{"compound": "SnNa2MgSe4", "space_group": "C2/m, monoclinic", "method": "PET-OMAD-S (machine-learned potential)", "remark": "without LO-TO splitting", "highest-frequency Γ mode without LO–TO splitting [cm⁻¹]": 265}
{"compound": "WO3 (tungsten(VI) oxide)", "space_group": "Pm-3m, cubic", "system": "ε_biax = -1% in the (001) plane", "method": "PET-OMAD-S (machine-learned potential)", "strain energy [meV per atom]": 5.807, "average of the two in-plane principal stresses (tension taken as positive) [GPa]": -6.937}
{"compound": "Co3Zr5B", "space_group": "P6_3/mcm, hexagonal", "method": "PBE", "net spin moment [Bohr magnetons per atom]": 0.00}
{"compound": "zincblende mercuric selenide", "system": "ε_biax = +1.5% in the (001) plane", "method": "Stillinger-Weber (force field)", "mean atomic volume [A^3/atom]": 28.5, "observed": "unstrained HgSe (F-43m): volume 28.15 Å³/atom (diffraction)"}
{"compound": "LuInSn", "space_group": "Imma", "system": "on the lattice of LuAlSn", "method": "PBE", "theoretical energy gap [eV]": 0.00}
{"compound": "Al5Co3Ir2", "space_group": "P-6m2, hexagonal", "method": "PBE", "crystal density [g cm⁻³]": 8.235, "mean nearest-neighbour distance [angstrom]": 2.583, "a-axis lattice constant [angstrom]": 2.731, "lattice constant c [angstrom]": 21.73, "average nearest-neighbor distance at the 12-coordinate Ir site [angstrom]": 2.667}
{"compound": "NiPtRh6", "space_group": "P-6m2, hexagonal", "method": "PBEsol", "E_form [eV/atom]": 0.06}
{"compound": "TaSiGe", "space_group": "F222, orthorhombic", "method": "PBE", "E_form [eV/atom]": -0.28}
{"compound": "Pb3SnSe2Te2", "space_group": "C2/m, monoclinic", "method": "MACE-MPA-0 (machine-learned potential)", "remark": "without LO-TO splitting", "highest-frequency Γ mode without LO–TO splitting [cm⁻¹]": 120}
{"compound": "zinc-blende InP", "space_group": "F-43m", "system": "-4.5% biaxial strain in the (001) plane", "method": "GFN1-xTB (tight binding)", "remark": "without LO-TO splitting", "highest-frequency Γ mode without LO–TO splitting [cm⁻¹]": 358, "observed": "unstrained InP (zincblende, F-43m): highest zone-centre phonon 308.2 cm⁻¹ (4.2 K, quoted from earlier work)"}
{"compound": "VMnPAs", "space_group": "P3m1, trigonal", "method": "PBEsol", "net spin moment [Bohr magnetons per atom]": 0.40}
{"compound": "γ-lanthanum", "method": "PET-MAD-S 1.6 (machine-learned potential)", "remark": "doubtful: the cell is unstable against strain in DFT", "elastic stiffness c11 [GPa]": -12.75, "elastic stiffness c12 [GPa]": 35.54, "elastic stiffness c44 [GPa]": -2.09, "observed": "C44 10 GPa (bcc, bcc phase, stabilised by temperature)"}